According to PET-OMat-S (machine-learned potential), trigonal Al₃NP₂ (P3m1) (under biaxial strain of +1.6% in the (11-20) plane, other dimensions fixed) has an elastic strain energy of 6.441 meV per atom and an average in-plane stress (tensile positive) of 3.563 GPa.
At the PET-MAD-S 1.6 (machine-learned potential) level, tetragonal S₂SeZn₃ (I-4m2) shows a mean atomic volume of 20.6 Å^3/atom.
At the HSE06@PBE level, B1 FLi (+2% axial strain in the [001] direction) shows a calculated direct band gap of 11.30 eV. Measurements on unstrained FLi (Fm-3m) find a band gap of 13.6 eV (direct).
At the GGA-PBEsol level, rhombohedral NSr₂ (R-3m) shows a K0 of 27 GPa. In the lab, it shows a bulk modulus of 33 GPa (synchrotron powder XRD in a diamond-anvil cell at room temperature).
At the r²SCAN level, gamma-AlTi ((001) in-plane biaxial strain of +3%) shows a wavenumber of the lowest-lying optical phonon at the Brillouin zone centre (negative if imaginary) of 281.4 cm-1, a phonon-limited basal-plane resistivity at 300 K of 17.07 uOhm cm, a c-axis electron-phonon resistivity at 300 K of 27.70 uOhm cm, a λ of 0.428 and an electronic mean free path ℓ at 300 K of 5.287 nm. When unstrained AlTi (phase not stated) is measured, the resistivity is 48.5 μΩ cm (fused sample).
According to GGA-PBEsol, hexagonal N₂NbTi (P-6m2) has a crystal density of 7.085 g/cm^3, a mean nearest-neighbor separation of 2.144 Å, a cell parameter a of 2.936 Å, a unit-cell parameter c of 5.298 Å and a ⟨d⟩ from the Nb site to its 6 NNs of 2.167 Å.
At the GGA-PBEsol level, D022 NbPd3 (I4/mmm) shows a mean atomic volume of 15.0 Å^3/atom. Measurements on it find a volume of 14.90 Å³/atom (diffraction).
At the PET-OMAD-S (machine-learned potential) level, pyrite-type RuS₂ (Pa-3) (remark: without LO-TO splitting) shows an ω_max(Γ) of 420 cm-1.
At the PET-OMAD-S (machine-learned potential) level, rock-salt BaO (Fm-3m) (at 3 GPa) shows a mean atomic volume of 20.1 Å^3/atom.
According to GGA-PBEsol, trigonal AlGaInP₃ (P3m1) (+0.8% axial strain in the [0001] direction) has a mean atomic volume of 22.0 Å^3/atom.
According to GGA-PBEsol, tetragonal BaSi₄ (I4/mmm) has a mean atomic volume of 20.9 Å^3/atom.
At the PET-OMat-S (machine-learned potential) level, hexagonal Co₆NbW (P-6m2) shows a formation energy per atom of -0.14 eV atom⁻¹.
At the AM05 level, tetragonal AlRu₂Ta (P4/mmm) shows a density of states N(E) averaged over approximately EF ± 0.2 eV of 0.214 states/eV per atom and a mean Fermi speed of 4.918 10⁵ m/s.
According to PET-OMAD-S (machine-learned potential), ZrCoBi (F-43m) has a K0 of 123 GPa.
At the SCAN level, rhombohedral CNNaO (R3m) shows a directional harmonic mean hole mass ⟨1/mh*⟩⁻¹ of 2.282 m_e.
At the GGA-PBEsol level, cubic GeHfNi (F-43m) (remark: doubtful) shows an orientationally averaged electronic relative permittivity εr,∞ of 19.66, an average κL at 300 K of 19.32 W m⁻¹ K⁻¹, an average κL at 300 K (isotopically pure) of 20.12 W m⁻¹ K⁻¹ and a n_avg (long-wavelength limit, mean over directions) of 4.434.